{"compound": "Nb3Mo13", "space_group": "#38", "method": "r2SCAN meta-GGA", "density [g/cm³]": 9.890, "mean distance to the nearest neighbour [Å]": 2.734, "lattice constant a [Å]": 6.349, "lattice constant b [Å]": 8.979, "lattice constant c [Å]": 8.989, "mean distance from the Nb site to its 14 nearest neighbours [Å]": 2.943}
{"compound": "NbPtS2TeSe", "space_group": "#1", "system": "ordering with P1 symmetry, 60% of pairs unlike", "method": "r2SCAN+D3(BJ)", "density [g/cm³]": 7.082, "mean distance to the nearest neighbour [Å]": 2.456, "lattice constant a [Å]": 6.941, "lattice constant b [Å]": 6.966, "lattice constant c [Å]": 7.118}
{"compound": "YCr2Si2", "space_group": "#139", "system": "ε_biax = -1% in the (001) plane", "method": "r2SCAN meta-GGA", "density of states within about 0.2 eV of the Fermi level [states/eV per atom]": 0.390, "largest spin moment on one atom [μB]": 2.509}
{"compound": "Ta3Nb2C5", "space_group": "#71", "system": "ε_biax = +2.25% in the (010) plane", "method": "optB88-vdW", "density of states within about 0.2 eV of the Fermi level [states/eV per atom]": 0.365}
{"compound": "CaPd5AlGa", "space_group": "#63", "method": "r2SCAN-L", "density of states within about 0.4 eV of the Fermi level [states/eV per atom]": 0.339}
{"compound": "BaAgAl6", "space_group": "#123", "system": "in the BaAgZn6 lattice", "method": "r2SCAN meta-GGA", "calculated band gap [eV]": 0.00}
{"compound": "Ag4Cu3Al", "space_group": "#139", "system": "in the Pt4Cu3Al lattice", "method": "GGA-PBEsol", "bulk modulus [GPa]": 190}
{"compound": "lithium nitrate", "space_group": "#167", "system": "uniaxial [1-100] strain of +0.5%", "method": "GGA-PBEsol", "mean transverse strain [%]": -0.111}
{"compound": "CoPt3Ni4", "space_group": "#44", "method": "PET-OMat-S (machine-learned potential)", "volume [Å³/atom]": 12.7}
{"compound": "LiAg2MoO3F3", "space_group": "#146", "method": "r2SCAN meta-GGA", "volume [Å³/atom]": 13.1}
{"compound": "Co4Pt5Ni", "space_group": "#123", "system": "P = 1.5 GPa", "method": "DFT-LDA", "density of states within about 0.2 eV of the Fermi level [states/eV per atom]": 1.224, "spin polarisation near the Fermi level [%]": -50.77, "largest spin moment on one atom [μB]": 1.837}
{"compound": "PdAu6Ga", "space_group": "I4/mmm", "method": "DFT-LDA", "volume [Å³/atom]": 16.3}
{"compound": "2H-cuprous aluminate", "space_group": "#194", "system": "uniaxial [11-20] strain of +0.8%", "observed": "unstrained CuAlO2 (P63/mmc): volume = 9.99 Å³/atom (diffraction)", "method": "rigid-ion Morse (force field)", "volume [Å³/atom]": 9.9}
{"compound": "Sn2HfBr8", "space_group": "#12", "method": "vdW-DF2", "remark": "doubtful", "hole mass (harmonic mean over directions) [m_e]": 1.305}
{"compound": "Fe2Pd3Ni3", "space_group": "#47", "system": "(001) in-plane biaxial strain of -3%, no out-of-plane cell relaxation", "method": "HISS", "calculated band gap [eV]": 0.00}
{"compound": "Y3Ni4Ge4", "space_group": "Immm", "method": "r2SCAN meta-GGA", "energy of formation [eV/atom]": -0.76}
{"compound": "TaV3Co4Si4", "space_group": "#6", "method": "r2SCAN meta-GGA", "mean distance from the Ta site to its 11 nearest neighbours [Å]": 2.681}
{"compound": "Ge2SSeTe2", "space_group": "#3", "system": "in the Sn2SSeTe2 lattice", "method": "r2SCAN meta-GGA", "median energy of the optical transitions [eV]": 2.062}
{"compound": "Bi3Sb2Se", "space_group": "#71", "method": "HSE12s+SOC", "density of states within about 0.2 eV of the Fermi level [states/eV per atom]": 0.431}
{"compound": "In2GaAlN4", "space_group": "#38", "system": "[100] axis strained by +1%, remaining dimensions unchanged", "method": "B3PW91", "calculated band gap [eV]": 2.13}
{"compound": "Mg2CdO3", "space_group": "#10", "method": "GGA-PBEsol", "onset of strong absorption (10 per μm) [eV]": 3.304, "reflectance at 589 nm [%]": 13.85, "refractive index at 589 nm": 2.186, "extinction coefficient at 589 nm": 0.008, "refractive index at 193 nm": 1.901, "extinction coefficient at 193 nm": 0.721}
{"compound": "NiAuIn4", "space_group": "#123", "method": "r2SCAN meta-GGA", "volume [Å³/atom]": 21.5}
{"compound": "Ga7P3As3Sb", "space_group": "#44", "method": "GFN1-xTB (tight binding)", "volume [Å³/atom]": 24.0}
{"compound": "TaAg2Cu", "space_group": "#123", "method": "LAK", "remark": "doubtful: it includes the strain energy of another functional's geometry", "energy of formation [eV/atom]": 0.39}